DFT results

We ran r²SCAN on N5NbTi2Zr2 (No. 71) and found that its lattice constant a is 3.126 Å, its lattice constant b is 4.441 Å, its lattice constant c is 15.63 Å, its density is 6.751 g/cm³, its mean distance to the nearest neighbour is 2.186 Å and its shortest distance from Zr to its first shell of neighbours is 2.212 Å.
We ran SevenNet-0 (machine-learned potential) on C4GeSi4Sn (No. 160) (-0.8% biaxial strain in the (0001) plane) and found that its energy relative to the unstrained cell is 1.457 meV/atom and its mean in-plane stress, positive in tension is -2.168 GPa.
We ran GGA-PBE on MnTe2Zn (No. 166) (+1.6% uniaxial strain along [0001]) and found that its net magnetic moment is 0.94 μB/atom.
We ran r²SCAN on antiperovskite Ca3SnO (Pm-3m) and found that its volume is 22.5 Å³/atom. Experimentally, Ca3SnO (Pm-3m) has a volume of 22.59 Å³/atom (diffraction).